{"formula": "GeSiO4", "sg": "Cmmm", "case": "at 4 GPa", "xc": "WC", "theoretical smallest direct gap [eV]": 3.066}
{"formula": "cubic BAs", "sg": "F-43m", "case": "+0.8% uniaxial strain along [110]", "xc": "PBEsol", "theoretical smallest direct gap [eV]": 3.168, "experiment": "unstrained BAs (F-43m): smallest direct gap 4.12 eV (298 K, ellipsometry)"}
{"formula": "BSe", "sg": "R-3m", "case": "-2% biaxial strain in the (0001) plane", "xc": "HSE06+D3(BJ)", "theoretical smallest direct gap [eV]": 4.171}
{"formula": "Al₂NP", "sg": "P3m1, No. 156", "xc": "r2SCAN+D3(BJ)", "theoretical smallest direct gap [eV]": 0.258}
{"formula": "Mg₃BiI₃", "sg": "Pm, No. 6", "xc": "HSE06", "theoretical smallest direct gap [eV]": 1.639, "hole conductivity effective mass (directional harmonic mean) [m0]": 0.334}
{"formula": "chalcopyrite CuInS₂", "sg": "I4̄2d, No. 122", "case": "ε_biax = -1.5% in the (001) plane", "xc": "HSEsol", "theoretical smallest direct gap [eV]": 1.091, "experiment": "unstrained CuInS2 (chalcopyrite, I-42d): band gap 1.5 eV"}
{"formula": "α-GeTe", "case": "+5.4% shear deformation between [112̄0] and [11̄00]", "xc": "PBEsol", "remark": "doubtful: the gap is so narrow that the bands may be crossed or inverted", "theoretical smallest direct gap [eV]": 0.667}
{"formula": "SiCl3", "sg": "R-3", "case": "at 4 GPa", "xc": "RS-DDH", "theoretical smallest direct gap [eV]": 7.697}
{"formula": "Al2PAs", "sg": "P3m1", "xc": "r2SCAN+SOC", "theoretical smallest direct gap [eV]": 2.298}
{"formula": "ordered Sr₀.₅Ba₀.₅Se₀.₅Te₀.₅", "sg": "R3m, No. 160", "xc": "PBEsol+D3(BJ)", "theoretical smallest direct gap [eV]": 2.108}
{"formula": "La₂Si₂O₇", "sg": "C2/m, No. 12", "xc": "PBEsol+U", "theoretical smallest direct gap [eV]": 4.598}
{"formula": "HfTiO4", "sg": "Pmc21", "xc": "HSE06", "theoretical smallest direct gap [eV]": 4.623}
{"formula": "K₂AlTlI₆", "sg": "R3, No. 146", "case": "using the K₂ScTlI₆ cell parameters", "xc": "HSE06", "theoretical smallest direct gap [eV]": 2.953}
{"formula": "ordered In₀.₆Ga₀.₂Al₀.₂As", "sg": "Cm, No. 8", "xc": "LDA", "remark": "doubtful: the gap is so narrow that the bands may be crossed or inverted", "theoretical smallest direct gap [eV]": 0.087}
{"formula": "C₂H₆Zn", "sg": "P2₁/c, No. 14", "case": "pressurized to 0.5 GPa", "xc": "DSH", "theoretical smallest direct gap [eV]": 7.376}
{"formula": "AgPS", "sg": "Pnma, No. 62", "case": "ε_biax = +1.2% in the (001) plane", "xc": "PBEsol+D3(BJ)", "remark": "doubtful: the gap is so narrow that the bands may be crossed or inverted", "theoretical smallest direct gap [eV]": 0.148}
{"formula": "PbTe", "sg": "P6₃/mmc, No. 194", "case": "-1.6% strain applied along the [112̄0] axis", "xc": "PBEsol0", "theoretical smallest direct gap [eV]": 0.907, "E(ε) − E(0) [meV atom⁻¹]": 1.083, "uniaxial normal stress (compression negative) [GPa]": -0.636, "experiment": "unstrained PbTe (rocksalt, Fm-3m): smallest direct gap 0.32 eV (300 K)"}
{"formula": "GaSbO₄", "sg": "C2/m, No. 12", "case": "using the ScSbO₄ cell parameters", "xc": "r2SCANh+SOC", "theoretical smallest direct gap [eV]": 2.199}
{"formula": "Ca₂CdBi₂", "sg": "Cmc2₁, No. 36", "case": "using the Sr₂CdBi₂ cell parameters", "xc": "HSE12s", "theoretical smallest direct gap [eV]": 0.352}
{"formula": "MgAl₄As₄Se", "sg": "R3m, No. 160", "xc": "PBEsol", "theoretical smallest direct gap [eV]": 1.575}
{"formula": "Zn3S2Te", "sg": "P3m1", "case": "-1.5% biaxial strain in the (0001) plane, other dimensions held", "xc": "PBEsol0", "theoretical smallest direct gap [eV]": 1.843}
{"formula": "Pb₂CdSnTe₄", "sg": "R3m, No. 160", "xc": "r2SCAN", "theoretical smallest direct gap [eV]": 0.857}
{"formula": "ordered Mg₀.₂Cd₀.₄Zn₀.₄O", "sg": "R3m, No. 160", "xc": "r2SCAN0", "theoretical smallest direct gap [eV]": 2.720}
{"formula": "K2PtP2", "sg": "Cmcm", "xc": "B1WC", "theoretical smallest direct gap [eV]": 1.710}
{"formula": "CaAl2O4", "sg": "P21/m", "case": "+2.4% uniaxial strain along [100], other dimensions held", "xc": "B1WC", "theoretical smallest direct gap [eV]": 6.571}
{"formula": "GaSb-I", "case": "+2.4% shear deformation between [001] and [110]", "xc": "HSE06", "theoretical smallest direct gap [eV]": 0.701, "E(ε) − E(0) [meV atom⁻¹]": 2.347, "shear stress σs [GPa]": 1.096, "experiment": "unstrained GaSb (F-43m): band gap 0.8 eV (80 K, optical absorption edge)"}
{"formula": "CsGeSb", "sg": "P3m1, No. 156", "xc": "WC", "remark": "doubtful: the gap is so narrow that the bands may be crossed or inverted", "theoretical smallest direct gap [eV]": 0.232}
{"formula": "BaWSe₄", "sg": "I4₁/amd, No. 141", "xc": "AM05", "theoretical smallest direct gap [eV]": 1.053}
{"formula": "LaSH", "sg": "P-6m2", "xc": "HISS", "theoretical smallest direct gap [eV]": 3.881}
{"formula": "normal spinel MgIn₂O₄", "xc": "r2SCAN", "theoretical smallest direct gap [eV]": 2.599}
{"formula": "Ga₆AlAsSb₆", "sg": "Imm2, No. 44", "case": "-0.5% strain applied along the [100] axis", "xc": "HISS+SOC", "theoretical smallest direct gap [eV]": 1.180, "E(ε) − E(0) [meV atom⁻¹]": 0.226, "uniaxial normal stress (compression negative) [GPa]": -0.529}
{"formula": "ordered TlGaS₁.₅Te₀.₅", "sg": "P3m1, No. 156", "case": "pressurized to 1 GPa", "xc": "r2SCAN", "theoretical smallest direct gap [eV]": 0.379}